{"formula": "Be1 Ca1 O4 Si1", "sg": "Cc, monoclinic", "xc": "r²SCAN", "formation energy [eV/atom]": -3.18}
{"formula": "Cd1 Cs1 Se3 Y1", "sg": "Cmcm, orthorhombic", "xc": "r²SCAN", "density [g/cm³]": 4.93, "energy above competing phases [meV/atom]": -8, "cohesive energy [eV/atom]": 3.86, "experiment": "density = 5.114 g/cm³ (orthorhombic, 153 K, calculated from X-ray cell)"}
{"formula": "Br2 Cd1 Sb2", "sg": "P-3m1, trigonal", "xc": "r2SCAN+D4", "volume [Å³/atom]": 32.7}
{"formula": "CsYMgTe3", "sg": "Cmcm", "xc": "r²SCAN", "density [g/cm³]": 4.53, "energy above competing phases [meV/atom]": -10, "cohesive energy [eV/atom]": 3.70}
{"formula": "Cl6 Hg3 Se2 Zr1", "sg": "P21/c, monoclinic", "xc": "HSE06+D3", "volume [Å³/atom]": 26.5, "experiment": "volume = 27.17 Å³/atom (diffraction)"}
{"formula": "L-Mg2NF", "xc": "r²SCAN", "ratio of the best direction's lattice thermal conductivity to the worst's at 300 K by the Boltzmann equation in r2SCAN": 1.47, "lattice thermal conductivity in its worst direction at 300 K by the Boltzmann equation in r2SCAN [W/(m K)]": 11.06, "mean width of the phonons, as a share of their frequency, in r2SCAN at 300 K [%]": 2.0, "lattice thermal conductivity in its best direction at 300 K by the Boltzmann equation in r2SCAN [W/(m K)]": 16.24, "free path beyond which half of the heat is carried at 300 K by the Boltzmann equation in r2SCAN [nm]": 59.9, "mean lattice thermal conductivity with one isotope of each element at 300 K by the Boltzmann equation in r2SCAN [W/(m K)]": 14.82}
{"formula": "Ba1 Cd3 Pd2", "sg": "P6/mmm, hexagonal", "xc": "r²SCAN", "net magnetic moment [μB/atom]": 0.00}
{"formula": "C2 Cr1 Mo1", "sg": "P-6m2, hexagonal", "xc": "PBEsol, quasi-harmonic to first order", "mean linear thermal expansion at 300 K by PBEsol [10⁻⁶/K]": 4.2, "mean linear thermal expansion from 300 to 1000 K by PBEsol [10⁻⁶/K]": 5.7, "mean Grüneisen parameter at 300 K by PBEsol": 1.46}
{"formula": "Bi2 Cd1 Sr1", "sg": "I4/mmm, tetragonal", "xc": "r2SCAN+rVV10", "density [g/cm³]": 8.28, "energy above competing phases [meV/atom]": -17, "cohesive energy [eV/atom]": 2.69, "states at Fermi level [per eV per atom]": 0.19, "experiment": "density = 8.35 g/cm³ (SrZnBi2 type, single crystal, X-ray density, X-ray diffraction)"}
{"formula": "Ba4Te3", "sg": "I-43d", "xc": "r2SCAN+rVV10", "largest atomic moment [μB]": 0.15, "magnetisation [T]": 0.08, "size of the spin polarisation at Fermi level [%]": 77, "lead of parallel spins over the best other order [meV per magnetic atom]": 14}
{"formula": "Cl3 La3 Si1", "sg": "Pm-3m, cubic", "xc": "phonons alone in PBEsol, at 300 K", "mean free path of electrons at 300 K [nm]": 6.4}
{"formula": "B1 Hf1 Ir3", "sg": "Pm-3m, cubic", "xc": "r²SCAN", "net magnetic moment [μB/atom]": 0.00}
{"formula": "Ca2 O8 Ti3", "sg": "P2/m, monoclinic", "xc": "r²SCAN", "electronic permittivity": 4.30, "lowest optical vibration at Γ [cm⁻¹]": -109, "highest vibration at Γ, with the longitudinal shift [cm⁻¹]": 756}
{"formula": "Sr1 Tl1", "sg": "Pm-3m, cubic", "case": "wavelength: 633, thickness: 10", "xc": "r2SCAN, from the optical spectrum", "plasma energy of the free electrons [eV]": 5.92}
{"formula": "Cd1 S2 Ta1", "sg": "P63/mmc, hexagonal", "xc": "r2SCAN+rVV10, for the best-conducting or the mean polarisation", "energy of the lowest plasmon for the best-conducting or the mean polarisation [eV]": 1.65}
{"formula": "dolomite-type MgCd(CO3)2", "xc": "HSE06", "calculated band gap [eV]": 5.70}